Computed values

Task: estimate the SevenNet-0 (machine-learned potential) result for BaMgAu (P-62m) (+1.5% uniaxial strain along [11-20]).
Answer: volume 30.2 Å³/atom

Task: estimate the HSE06 hybrid DFT result for gallium niobate (Pnc2).
Answer: calculated smallest direct gap 4.795 eV

Task: estimate the DSH result for ZnGa2SnO6 (R3) (+3% uniaxial strain along [11-20]).
Answer: calculated band gap 4.60 eV

Q: What does HSE06 hybrid DFT give for Pb2CdSeO6 (Fm-3m)?
A: The density is 8.975 g/cm³, the mean distance to the nearest neighbour is 2.046 Å, the lattice constant a is 8.038 Å and the mean distance from the Pb site to its 12 nearest neighbours is 2.850 Å.

Q: What does HSE06 hybrid DFT give for β-bismuth oxide?
A: The calculated smallest direct gap is 2.635 eV and the median energy of the optical transitions is 6.750 eV.
In the lab, it shows a band gap of 2.58 eV (β, tetragonal).

Task: estimate the HSE06 hybrid DFT result for Li10SnP2S12 (P42mc).
Answer: density 2.124 g/cm³, mean distance to the nearest neighbour 2.274 Å, lattice constant a 8.802 Å, lattice constant c 12.81 Å and mean distance from the Sn site to its 4 nearest neighbours 2.384 Å
Experimentally, Li10SnP2S12 (tetragonal, P42/nmc) has a density of 2.183 g/cm³ (100 K, calculated from X-ray cell).

Task: estimate the HSE06@PBE result for In5Ga3Se8 (P3m1).
Answer: calculated band gap 1.10 eV

Task: estimate the GGA-PBEsol result for K4RuO4 (C2/m) (remark: doubtful: the gap is so narrow that the bands may be inverted).
Answer: hole mass (harmonic mean over directions) 7.414 m_e

Q: What does HSE06 hybrid DFT give for cadmium aluminate (P-42m)?
A: The bulk modulus is 115 GPa.

Q: What does SevenNet-0 (machine-learned potential) give for Rh5Pt (Cmmm)?
A: The energy of formation is -0.01 eV/atom.

Q: What does rVV10 give for C10H8Br2I2N2Pd (P-1)?
A: The calculated band gap is 1.73 eV.

Task: estimate the r2SCAN meta-GGA result for ZrMo2Mn (F-43m).
Answer: density of states within about 0.2 eV of the Fermi level 0.811 states/eV per atom and mean Fermi velocity 4.054 10⁵ m/s

Q: What does HSE06+D3 give for C6H4F8N2O6 (P-1)?
A: The volume is 10.8 Å³/atom.
Measurements on it find a volume of 11.69 Å³/atom (293 K, diffraction).

Q: What does GGA-PBEsol give for epsilon-triiron nitride (spins 90° spiral)?
A: The mean distance to the nearest neighbour is 1.877 Å.

Task: estimate the MACE-MPA-0 (machine-learned potential) result for Y2PdSi (P21/m).
Answer: volume 22.6 Å³/atom

Task: estimate the r2SCAN meta-GGA result for Sn5Pb4Si3 (P3m1) (+3% biaxial strain in the (11-20) plane, other dimensions held).
Answer: mean distance to the nearest neighbour 2.767 Å, shortest distance from Pb to its first shell of neighbours 2.778 Å and longest distance from Pb to its first shell of neighbours 3.116 Å

Task: estimate the HSE06 hybrid DFT result for IrNi2Si4 (R-3m).
Answer: bulk modulus 180 GPa

Q: What does r2SCAN meta-GGA give for MnZnB (Cmmm)?
A: The energy of formation is -0.08 eV/atom.

Q: What does PET-OMAD-S (machine-learned potential) give for Ir8Li3HgGe4 (I4/mmm)?
A: The lowest optical phonon at the zone centre (negative if imaginary) is 62.51 cm⁻¹.

Task: estimate the r2SCAN+rVV10 result for C3H6MoN2O6 (P21/m) (at 4.5 GPa).
Answer: calculated band gap 2.68 eV

Task: estimate the HSE06 hybrid DFT result for Sn3NbS3Se5 (P3m1).
Answer: density of states within about 0.4 eV of the Fermi level 0.129 states/eV per atom

Task: estimate the GGA-PBEsol result for CuAgAl2S2Te2 (P1) (P1 order with 58% unlike pairs).
Answer: volume 23.5 Å³/atom

Q: What does mBEEF give for Nb6AlGa (Pm-3) (on the lattice of Nb6AlSn)?
A: The density of states within about 0.2 eV of the Fermi level is 1.369 states/eV per atom.

Q: What does MS1 give for gallium(III) telluride (Imm2)?
A: The calculated smallest direct gap is 0.631 eV.